Computed values

| crystal | symmetry | system | functional | remark | result | lab value |
|---|---|---|---|---|---|---|
| TiMo3S6Te2 | P3m1 | on the lattice of ZrMo3S6Te2 | r2SCAN+D3(BJ) | - | softest optical mode frequency at q = 0 (negative if unstable) 14.57 cm^-1 | - |
| PdNi | R-3m | - | HSE | - | net magnetization 0.59 μB per atom | - |
| Nb₄SiCN₂ | Pmm2 | - | GGA-PBEsol | - | V/N 12.3 A^3/atom | - |
| L10 manganese aluminum | - | -1% [100] uniaxial strain | HSE | doubtful; without LO-TO splitting | highest-frequency Γ mode without LO–TO splitting 268 cm^-1 | - |
| Fe₅SiAs | P4/mmm | (001) plane strained biaxially by -2% | PBEsol+DMFT | - | largest long-lived d-shell local moment in the paramagnetic state 1.711 Bohr magnetons; largest instantaneous d-shell magnetic moment 2.244 Bohr magnetons | - |
| LaLu₃Co₄Si₄ | I4mm | - | GGA-PBEsol | - | vL (polycrystal) 4.261 km/s; isotropic aggregate VS 2.335 km/s; ΘD (elastic) 303.4 K | - |
| SrZn₂P₂ | P-3m1 | at 6 GPa | PBEsol+D3(BJ) | - | calculated Eg (direct) 1.070 eV | SrZn2P2 (P-3m1) at ambient pressure: smallest direct gap = 1.89 eV (powder, diffuse reflectance) |
| SrAg₂S₂ | I4₁/amd | - | PET-OMat-S (machine-learned potential) | - | elastic stiffness constant C44 11.90 GPa; Poisson's ratio (Voigt–Reuss–Hill average) 0.322; vL (polycrystal) 3.444 km/s; isotropic aggregate VS 1.764 km/s; ΘD (elastic) 202.6 K | - |